Computed values

Formula & Space group & measured & Method & Refractive index & Birefringence \\
\hline
SnVO4 & I41md & - & HSE06, on the structure from r²SCAN+U, of the electrons alone, at long wavelengths & 2.327 & 0.052 \\
orthorhombic VTiO4 & Cmmm & - & HSE06, on the structure from r²SCAN+U, of the electrons alone, at long wavelengths & 2.606 & 0.128 \\
rhombohedral SnMnCd2O6 & R3 & - & HSE06, on the structure from r²SCAN, of the electrons alone, at long wavelengths & 2.218 & 0.114 \\
Li4Co3Sn3Nb2O16 & Cm & - & HSE06, on the structure from r²SCAN+U, of the electrons alone, at long wavelengths & 1.981 & 0.059 \\
orthorhombic copper cadmium germanium sulfide & - & - & r²SCANh, of the electrons alone, at long wavelengths & 2.609 & 0.094 \\
Cs2Ti5O11 & C2/m & - & r²SCANh, of the electrons alone, at long wavelengths & 1.968 & 0.223 \\
Fe9Ga2O12 & P-1 & - & HSE06, on the structure from r²SCAN+U, of the electrons alone, at long wavelengths & 2.172 & 0.067 \\
monoclinic V4Ni2O9 & Cc & - & HSE06, of the electrons alone, at long wavelengths & 2.468 & 0.096 \\
CdMoTeO6 & P-421m & size of the birefringence = 0.2219 (at 1546.7 nm, optically negative, ordinary less extraordinary index) & r²SCAN, of the electrons alone, at long wavelengths & 2.101 & 0.239 \\
tetragonal Ba2S3 & I41md & - & r²SCAN+U, of the electrons alone, at long wavelengths & 2.213 & 0.058 \\
Si2ON2 & Cmc21 & refractive index = 1.855 (sinoite, at 589 nm, greatest principal value) & r²SCAN, of the electrons alone, at long wavelengths & 1.787 & 0.104 \\
xenotime-type lutetium phosphate & - & refractive index = 1.675 (at 589 nm, in the basal plane) & HSEsol, of the electrons alone, at long wavelengths & 1.757 & 0.089 \\
Mg6SiO8 & Fm-3m & - & PBEsol, of the electrons alone, at long wavelengths & 1.756 & 0.000 \\
rhombohedral MnMgGe2O6 & R3 & - & HSE06, on the structure from r²SCAN+U, of the electrons alone, at long wavelengths & 1.893 & 0.059 \\
tetragonal Ga2TeS2 & I41md & - & r²SCAN, of the electrons alone, at long wavelengths & 2.415 & 0.083 \\
monoclinic cesium tetrafluoroarsenate(III) (CsAsF4) & P21 & - & r²SCAN, of the electrons alone, at long wavelengths & 1.468 & 0.063 \\